Simulation summary

We ran LAK on LaAg2In (Fm-3m) (+0.75% biaxial strain in the (110) plane) and found that its density of states within about 0.2 eV of the Fermi level is 0.338 states/eV per atom and its mean Fermi velocity is 6.678 10⁵ m/s.
We ran PBEsol on TaSi₅C₅Sn (Cm, #8) and found that its mean distance from the Ta site to its 4 nearest neighbours is 2.253 Å.
When ordered CaW₀.₅Mo₀.₅O₄ (C2, #5) (-1.2% uniaxial strain along [010]) is calculated with PBE, the volume is 14 Å³/atom.
When the cadmium tin bromide CdSnBr₆ (R3, #146) is calculated with PBE+D3(BJ) (remark: without LO-TO splitting), the highest zone-center phonon frequency is 207 cm-1.
When ordered Hf₀.₅Zr₀.₅O₂ (P4/mmm, #123) (at 2 GPa) is calculated with PBE, the volume is 11 Å³/atom.
We ran HSE06 on a freestanding sheet of titanium chloride TiCl₃ and found that its largest spin moment on one atom is 0.881 μB.
When K₂SeBr₆ (Fm3̄m, #225) is calculated with HSE06@PBE, the computed band gap is 2.4 eV.
When ordered Mg₀.₅Zn₀.₅Sc₂O₄ (F4̄3m, #216) (on the lattice of MgZnIn4O8) is calculated with r²SCAN, the hole mass (harmonic mean over directions) is 1.134 m_e.
When the hafnium titanium vanadium nitride Hf₂TiVN₄ (P4mm, #99) (-3.6% uniaxial strain along [100]) is calculated with PBEsol, the volume is 10 Å³/atom.
When the yttrium titanium oxide Y₃TiO₆ (P6̄2m, #189) (+2.25% biaxial strain in the (0001) plane, other dimensions held) is calculated with PBEsol, the net magnetic moment is 0.1 μB/atom.
We ran PBEsol on ordered AlP₀.₅Sb₀.₅ (R3m, #160) (+1% biaxial strain in the (0001) plane) and found that its lattice constant a is 4.147 Å, its lattice constant c is 20.13 Å, its density is 3.433 g/cm³, its mean distance to the nearest neighbour is 2.458 Å, its shortest distance from P to its first shell of neighbours is 2.373 Å and its longest distance from P to its first shell of neighbours is 2.484 Å.
We ran revTPSS on Sc2GeHfO7 (Cm) (remark: doubtful) and found that its mean electron effective mass is 1.49 m_e.
When the magnesium cadmium tin oxide MgCd₂SnO₄ (Amm2, #38) (+1% uniaxial strain along [010]) is calculated with r2SCAN+D3(BJ), the volume is 15 Å³/atom.
When Si3C (R3m) (-3% uniaxial strain along [0001]) is calculated with Tersoff (force field), the energy relative to the unstrained cell is 9.901 meV/atom and the uniaxial stress, positive in tension is -7.262 GPa.
We ran HSEsol on a freestanding sheet of hafnium titanium selenide HfTi₂Se₆ (+1.2% uniaxial strain in its plane, at right angles to a shortest lattice vector) (remark: doubtful: the step to a band edge, which was taken from another method's bands, may not hold here) and found that its computed smallest direct gap is 0.743 eV.
When the zinc oxide ZnO (+0.5% uniaxial strain along [0001]) is calculated with HSE06@PBE, the computed band gap is 2.4 eV. When unstrained ZnO (P63mc) is measured, the band gap is 3.4 eV (0 K).
We ran SevenNet-l3i5 (machine-learned potential) on NiAs-type MoN (P6₃/mmc, #194) (+1.6% biaxial strain in the (11-20) plane) and found that its volume is 10 Å³/atom. Experiment gives unstrained MoN (P63mc) a volume of 10.01 Å³/atom (diffraction).
We ran vdW-DF-cx on Cu2CN2 (I4/mmm) (-0.75% biaxial strain in the (100) plane) and found that its volume is 12 Å³/atom.
We ran HSE06@PBE on ordered YIn₀.₅Ga₀.₅O₃ (P6̄m2, #187) (at 4 GPa) and found that its computed smallest direct gap is 4.404 eV.
When NiPd₂Zn intermetallic (P4/mmm, #123) is calculated with r²SCAN, the volume is 13 Å³/atom.
We ran PBE on NbMoSSe3 (P3m1) (+2% uniaxial strain along [1-100], other dimensions held) and found that its density of states within about 0.2 eV of the Fermi level is 0.456 states/eV per atom.
When HfCrSb2 (P-3m1) is calculated with PBEsol, the density of states within about 0.4 eV of the Fermi level is 0.561 states/eV per atom and the largest spin moment on one atom is 2.763 μB.
When ordered GaSn₀.₇₅Ge₀.₂₅ (I4̄2m, #121) is calculated with PET-OMAD-S (machine-learned potential), the elastic constant C11 is 84.48 GPa, the elastic constant C12 is 51.46 GPa, the elastic constant C13 is 38.72 GPa, the elastic constant C33 is 93.18 GPa and the elastic constant C44 is 3.27 GPa.
We ran PBE on ordered Ga₀.₅Al₀.₅Sb (R3m, #160) (+1.5% biaxial strain in the (0001) plane, other dimensions held) and found that its mean distance to the nearest neighbour is 2.712 Å, its shortest distance from Ga to its first shell of neighbours is 2.710 Å and its longest distance from Ga to its first shell of neighbours is 2.726 Å.
When Na2Li2TeSe3 (P3m1) is calculated with PBE, the volume is 24 Å³/atom.
We ran r2SCAN+rVV10 on MgMnF4 (P4/mmm) (remark: doubtful: it includes the strain energy of another functional's geometry) and found that its formation energy is -3.3 eV/atom.
When MnFeCo3Ni3 (P4mm) (+4.5% uniaxial strain along [001]) is calculated with WC, the net magnetic moment is 1.3 μB/atom.
When ordered Hf₀.₅Ti₀.₅SiO₄ (I4̄m2, #119) (-1.2% biaxial strain in the (001) plane) is calculated with PET-OMat-S (machine-learned potential), the volume is 10 Å³/atom.
We ran r²SCAN on the tantalum tungsten carbide TaWC₂ (P4/mmm, #123) (+1.2% biaxial strain in the (100) plane) (remark: doubtful) and found that its energy relative to the unstrained cell is 6.118 meV/atom.
We ran PBEsol on the aluminum indium gallium antimonide Al₂InGa₃Sb₆ (P31m, #157) (-2.4% biaxial strain in the (0001) plane) and found that its energy relative to the unstrained cell is 12.63 meV/atom and its mean in-plane stress, positive in tension is -2.904 GPa.
We ran Stillinger-Weber (force field) on ordered Zn₀.₅Hg₀.₅Se₀.₅Te₀.₅ (Pmm2, #25) (+0.5% biaxial strain in the (100) plane) and found that its energy relative to the unstrained cell is 0.321 meV/atom and its mean in-plane stress, positive in tension is 0.373 GPa.
When a freestanding sheet of PtVS₂Se₂ is calculated with HSE06, the largest spin moment on one atom is 1.653 μB.